{"formula": "NaCl-type rubidium hydride", "expt.": "volume 27.50 Å³/atom (diffraction)", "xc": "PET-OMAD-S (machine-learned potential)", "mean atomic volume [Å3/atom]": 26.1}